Computed values

Task: estimate the r2SCAN result for MgB2H8 (space group P4_2nm) (biaxial ε_∥ = -0.5%, (100) plane).
Answer: c-axis length 5.554 Å, ρ_calc 0.969 g cm⁻³, mean nearest-neighbor separation 1.288 Å, min. B–1NN distance 1.205 Å, longest center-to-vertex distance in the B coordination polyhedron 1.220 Å and relative change in the (100) interplanar spacing 0.572 %
Experiment gives unstrained MgB2H8 (P42nm) a = 5.44, c = 6.15 Å (synchrotron powder X-ray diffraction). Experiment gives unstrained MgB2H8 (δ, P42nm) a density of 0.987 g/cm³.

Task: estimate the PBEsol result for SnGe (space group P6_3/mmc) (remark: doubtful).
Answer: c-axis length 6.877 Å

Task: estimate the PBEsol result for Zn2CdMgO4 (space group R3m) (biaxial ε_∥ = +2.25%, (11-20) plane).
Answer: c-axis length 33.61 Å, ρ_calc 5.253 g cm⁻³, mean nearest-neighbor separation 2.005 Å, min. Zn–1NN distance 1.975 Å, longest center-to-vertex distance in the Zn coordination polyhedron 2.026 Å and relative change in the (11-20) interplanar spacing -2.218 %

Q: What does PBEsol give for β1-ZnNi (space group P4/mmm) (uniaxial strain ε = -1.5% along [100])?
A: The c-axis length is 3.275 Å, the ρ_calc is 8.994 g cm⁻³, the mean nearest-neighbor separation is 2.486 Å, the min. Ni–1NN distance is 2.486 Å, the longest center-to-vertex distance in the Ni coordination polyhedron is 2.661 Å and the strain averaged over the two transverse directions is 0.573 %.
Measurements on unstrained ZnNi (β1, CuAu (L1_0) type, P4/mmm) find a = 2.747, c = 3.19 Å (at 50 at.% Ni, X-ray diffraction).

Q: What does PBEsol give for scheelite-type potassium perruthenate (biaxial ε_∥ = +3%, (110) plane)?
A: The c-axis length is 12.96 Å, the ρ_calc is 3.280 g cm⁻³, the mean nearest-neighbor separation is 1.905 Å, the min. Ru–1NN distance is 1.730 Å, the longest center-to-vertex distance in the Ru coordination polyhedron is 1.730 Å and the relative change in the (110) interplanar spacing is -2.174 %.
Experimentally, unstrained KRuO4 (I41/a) has a = 5.611, c = 12.959 Å (280 K, neutron powder diffraction) and a density of 3.32 g/cm³.

Q: What does PBEsol give for PtNa2H4 (space group I4/mmm) (biaxial ε_∥ = +1.5%, (100) plane)?
A: The c-axis length is 6.746 Å, the ρ_calc is 4.443 g cm⁻³, the mean nearest-neighbor separation is 1.893 Å, the min. Pt–1NN distance is 1.650 Å, the longest center-to-vertex distance in the Pt coordination polyhedron is 1.650 Å and the relative change in the (100) interplanar spacing is -0.629 %.
In the lab, unstrained PtNa2H4 (I4/mmm) shows a = 5.27, c = 6.8 Å (diffraction).

Task: estimate the PBEsol result for ScGa2InN4 (space group P-42m) (uniaxial strain ε = -2% along [100]).
Answer: c-axis length 4.829 Å, ρ_calc 5.686 g cm⁻³, mean nearest-neighbor separation 2.003 Å, min. N–1NN distance 1.968 Å, longest center-to-vertex distance in the N coordination polyhedron 2.140 Å and strain averaged over the two transverse directions 0.790 %

Task: estimate the PBE+D3(BJ) result for Zr2S3Se (space group P3m1) (remark: doubtful).
Answer: c-axis length 11.60 Å

Task: estimate the PBE result for Ru3Sr2BaO9 (space group P4/mmm) (uniaxial strain ε = -3% along [100]).
Answer: c-axis length 12.09 Å, ρ_calc 6.681 g cm⁻³, mean nearest-neighbor separation 2.131 Å and min. Ba–1NN distance 2.795 Å

Task: estimate the PBE result for K2NiF4-type HfSr2O4 (uniaxial strain ε = +2% along [100]).
Answer: c-axis length 12.76 Å, ρ_calc 6.309 g cm⁻³, mean nearest-neighbor separation 2.173 Å, min. O–1NN distance 2.053 Å, longest center-to-vertex distance in the O coordination polyhedron 2.099 Å and strain averaged over the two transverse directions -0.368 %

Task: estimate the PBEsol result for In7PAs6 (space group R3) (biaxial ε_∥ = +1.5%, (11-20) plane).
Answer: c-axis length 10.65 Å, ρ_calc 5.385 g cm⁻³, mean nearest-neighbor separation 2.616 Å, min. In–1NN distance 2.566 Å, longest center-to-vertex distance in the In coordination polyhedron 2.660 Å and relative change in the (11-20) interplanar spacing -1.158 %

Q: What does r2SCAN give for SnSi4Ge5 (space group I-4) (uniaxial strain ε = +1% along [100])?
A: The c-axis length is 5.639 Å, the ρ_calc is 4.354 g cm⁻³, the mean nearest-neighbor separation is 2.427 Å, the min. Sn–1NN distance is 2.619 Å, the longest center-to-vertex distance in the Sn coordination polyhedron is 2.623 Å and the strain averaged over the two transverse directions is -0.239 %.

Task: estimate the PBE result for IrMn3 (space group P6_3/mmc) (biaxial ε_∥ = +1.6%, (10-10) plane).
Answer: c-axis length 4.107 Å, ρ_calc 12.44 g cm⁻³, mean nearest-neighbor separation 2.459 Å, min. Mn–1NN distance 2.422 Å, longest center-to-vertex distance in the Mn coordination polyhedron 2.803 Å and relative change in the (10-10) interplanar spacing -1.157 %
In experiments on unstrained IrMn3 (L12 (AuCu3 type), Pm-3m), the density is 11070 kg/m³.

Q: What does PBE+D3(BJ) give for Al4Te2SeS (space group P3m1) (remark: doubtful)?
A: The c-axis length is 16.47 Å.

Task: estimate the PBE+D3(BJ) result for moncheite (platinum ditelluride) (biaxial ε_∥ = +1%, (10-10) plane).
Answer: c-axis length 5.152 Å, ρ_calc 10.19 g cm⁻³, mean nearest-neighbor separation 2.702 Å, min. Te–1NN distance 2.702 Å, longest center-to-vertex distance in the Te coordination polyhedron 2.713 Å and relative change in the (10-10) interplanar spacing -0.709 %
In the lab, unstrained PtTe2 (Cd(OH)2 type, P-3m1) shows a = 4.026, c = 5.221 Å (293 K, X-ray powder diffraction). In the lab, unstrained PtTe2 (moncheite, P-3m1) shows a density of 10.16 g/cm³.

Task: estimate the PBE result for TaTiSr2O6 (space group P4/mmm) (uniaxial strain ε = -1.5% along [100]).
Answer: c-axis length 8.062 Å, ρ_calc 6.479 g cm⁻³, mean nearest-neighbor separation 2.136 Å, min. Sr–1NN distance 2.709 Å, longest center-to-vertex distance in the Sr coordination polyhedron 2.965 Å and strain averaged over the two transverse directions 0.324 %

Task: estimate the PBE+D3(BJ) result for PbSiP2 (space group R3m) (+1.6% biaxial strain in the (0001) plane) (remark: doubtful).
Answer: c-axis length 25.16 Å

Task: estimate the PBEsol result for Co4GeSi3 (space group R3) (biaxial ε_∥ = -1.2%, (10-10) plane).
Answer: c-axis length 7.639 Å, ρ_calc 7.535 g cm⁻³, mean nearest-neighbor separation 2.305 Å, min. Si–1NN distance 2.293 Å, longest center-to-vertex distance in the Si coordination polyhedron 2.773 Å and relative change in the (10-10) interplanar spacing 0.986 %

Task: estimate the PBE result for TaSi5C5Sn (space group P3) (uniaxial strain ε = +3% along [11-20]).
Answer: c-axis length 5.070 Å, ρ_calc 5.503 g cm⁻³, mean nearest-neighbor separation 2.000 Å, min. Ta–1NN distance 2.489 Å, longest center-to-vertex distance in the Ta coordination polyhedron 2.611 Å and strain averaged over the two transverse directions -0.897 %

Q: What does PBEsol give for TaTiC2 (space group P4/mmm) (+1.6% uniaxial strain along [100])?
A: The c-axis length is 4.350 Å, the ρ_calc is 9.924 g cm⁻³, the mean nearest-neighbor separation is 2.175 Å, the min. Ti–1NN distance is 2.175 Å, the longest center-to-vertex distance in the Ti coordination polyhedron is 2.205 Å and the strain averaged over the two transverse directions is -0.347 %.

Q: What does PBEsol give for MgGd2Ge2 (space group P4/mbm) (+0.5% biaxial strain in the (100) plane)?
A: The c-axis length is 4.245 Å, the ρ_calc is 7.189 g cm⁻³, the mean nearest-neighbor separation is 2.762 Å, the min. Gd–1NN distance is 2.954 Å, the longest center-to-vertex distance in the Gd coordination polyhedron is 3.794 Å and the relative change in the (100) interplanar spacing is -0.367 %.
As measured, unstrained MgGd2Ge2 (P4/mbm) has a = 7.29, c = 4.28 Å (X-ray diffraction).

Q: What does PBEsol give for Mg2AsI (space group P3m1) (biaxial ε_∥ = -0.75%, (10-10) plane)?
A: The c-axis length is 7.126 Å, the ρ_calc is 3.987 g cm⁻³, the mean nearest-neighbor separation is 2.681 Å, the min. I–1NN distance is 2.814 Å, the longest center-to-vertex distance in the I coordination polyhedron is 3.071 Å and the relative change in the (10-10) interplanar spacing is 0.422 %.

Task: estimate the PBEsol result for Sr2TiSnO6 (space group I4/m) (-1.5% biaxial strain in the (100) plane).
Answer: c-axis length 7.909 Å, ρ_calc 5.916 g cm⁻³, mean nearest-neighbor separation 2.074 Å, min. Sn–1NN distance 2.027 Å, longest center-to-vertex distance in the Sn coordination polyhedron 2.050 Å and relative change in the (100) interplanar spacing 1.141 %

Q: What does PBE give for Sr3Ru2O7 (bilayer strontium ruthenate) (space group I4/mmm) (uniaxial strain ε = +1% along [100])?
A: The c-axis length is 20.38 Å, the ρ_calc is 5.912 g cm⁻³, the mean nearest-neighbor separation is 2.136 Å, the min. Sr–1NN distance is 2.448 Å, the longest center-to-vertex distance in the Sr coordination polyhedron is 2.831 Å and the strain averaged over the two transverse directions is -0.191 %.
When unstrained Sr3Ru2O7 (I4/mmm) is measured, a = 3.88, c = 20.68 Å.

Q: What does PBEsol give for Pb2SnCdLi2 (space group R3m) (remark: doubtful)?
A: The c-axis length is 21.72 Å.

Task: estimate the PBEsol result for SbFeSe3 (space group R3) (uniaxial strain ε = +1.6% along [11-20]).
Answer: c-axis length 16.82 Å, ρ_calc 6.211 g cm⁻³, mean nearest-neighbor separation 2.482 Å, min. Se–1NN distance 2.408 Å, longest center-to-vertex distance in the Se coordination polyhedron 2.885 Å and strain averaged over the two transverse directions -0.576 %

Task: estimate the PBEsol result for Co5Ir5Ru2 (space group P3m1) (biaxial ε_∥ = +1%, (10-10) plane).
Answer: c-axis length 24.96 Å, ρ_calc 15.80 g cm⁻³, mean nearest-neighbor separation 2.540 Å, min. Co–1NN distance 2.448 Å, longest center-to-vertex distance in the Co coordination polyhedron 2.684 Å and relative change in the (10-10) interplanar spacing -0.637 %

Q: What does PBEsol give for stishovite (silica) (space group P4_2/mnm) (uniaxial strain ε = -1.5% along [100])?
A: The c-axis length is 2.689 Å, the ρ_calc is 4.256 g cm⁻³, the mean nearest-neighbor separation is 1.768 Å, the min. O–1NN distance is 1.768 Å, the longest center-to-vertex distance in the O coordination polyhedron is 1.805 Å and the strain averaged over the two transverse directions is 0.420 %.
Experiment gives unstrained SiO2 (stishovite (rutile structure), P42/mnm) a density of 4.29 g/cm³ (298 K). Experiment gives unstrained SiO2 (stishovite, P42/mnm) a = 4.18, c = 2.65 Å (298 K).

Task: estimate the PBEsol result for SnTi2Pb3O9 (space group P4mm) (remark: doubtful).
Answer: c-axis length 12.68 Å

Q: What does r2SCAN give for Hg2Th (space group P6_3/mmc) (biaxial ε_∥ = -2.4%, (10-10) plane)?
A: The c-axis length is 7.417 Å, the ρ_calc is 13.88 g cm⁻³, the mean nearest-neighbor separation is 2.971 Å, the min. Hg–1NN distance is 2.859 Å, the longest center-to-vertex distance in the Hg coordination polyhedron is 3.669 Å and the relative change in the (10-10) interplanar spacing is 2.457 %.
When unstrained Hg2Th (P63/mmc) is measured, a = 4.822, c = 7.438 Å (diffraction).

Task: estimate the PBEsol result for LaKTe2 (space group R-3m) (uniaxial strain ε = -3% along [1-100]).
Answer: c-axis length 24.42 Å, ρ_calc 4.847 g cm⁻³, mean nearest-neighbor separation 3.259 Å, min. K–1NN distance 3.488 Å, longest center-to-vertex distance in the K coordination polyhedron 3.502 Å and strain averaged over the two transverse directions 0.947 %
In the lab, unstrained LaKTe2 (R-3m) shows a = 4.66, c = 24.41 Å.

Q: What does PBE give for GaAuSe2 (space group R3m) (remark: doubtful)?
A: The c-axis length is 20.17 Å.